DFT results

With DFT (r2SCAN), we obtain for a (110) film of TlI (about 15 Å thick) an electron affinity of 3.73 eV.
With PET-OMat-S+D3(BJ) (machine-learned potential), we obtain for CdHgSTe in P3m1 a volume of 30.0 Å³/atom.
With DFT (PBEsol), we obtain for C15b MgCu₄Sn a lattice constant a of 6.971 Å. Measurements on it find a = 7.042 Å.
With PBE+D3(BJ), we obtain for a sheet of H2CdO2 in P-3m1 (1 layer) an ionization energy of 4.47 eV.
With GFN1-xTB (tight binding), we obtain for Sn₂SiGe₇C₁₀ in C2 a mean electron effective mass of 0.52 m_e.
Calculations on Sn₃S₅Se in P3m1 with hybrid DFT (HSE06) yield a theoretical widest gap near the Fermi level of 1.500 eV and a theoretical gap between filled and empty levels of 1.500 eV.
Calculations on a neutral Te-on-In antisite (site 1 of 4) in In4Te2SeS in P3m1 (32-atom cell, from the pure elements) with PBE+D3(BJ) yield a formation energy of 2.10 eV.
Calculations on the InGaPSb (112̄0) surface in P3m1 (film thickness 8.4 Å) with DFT (LDA) yield a theoretical smallest direct gap of 1.020 eV.
Calculations on the (11-20) surface of wurtzite AlAs in P63mc (8.1 Å film) with PBE0@PBE yield a theoretical band gap of 3.06 eV. Experiment gives bulk AlAs (F-43m) a band gap of 2.2 eV (298 K).
Calculations on Cd5ZnO6 in C2/m with MACE-MPA-0 (machine-learned potential) yield a volume of 13.0 Å³/atom.
Calculations on a Cd dopant on a Tl site (Cd_Tl) in TlIn in R3̄m (Cd doping level: 12.5%) with DFT (r2SCAN) yield a density of states within about 0.4 eV of the Fermi level of 0.424 states/eV per atom.
Calculations on Y₃ScPt₄Bi₄ in P4̄3m with DFT (r2SCAN) yield a transverse speed of sound in a polycrystal of 2.072 km/s and an elastic Debye temperature of 237.1 K.
Calculations on ZrTiTe4 in P2/m with DFT (LDA) (remark: doubtful) yield a density of states within about 0.2 eV of the Fermi level of 0.352 states/eV per atom.
With DFT (PBE), we obtain for a (111) film of Zr₃Al (~8 Å thick, outermost Al replaced by Tl) a work function of 4.08 eV.
Calculations on a neutral Al vacancy (site 1 of 3) in GaAl3N4 in P3m1 (32-atom cell, from the pure elements) with DFT (r2SCAN) (remark: doubtful: it includes the strain energy of another functional's geometry) yield a formation energy of 9.38 eV.
Calculations on the magnesium oxide (110) surface (film thickness 4.5 Å) with PBE+D3(BJ) yield an ionization energy of 4.52 eV. When MgO (Fm-3m) is measured, the ionisation energy is 9.1 eV (UPS).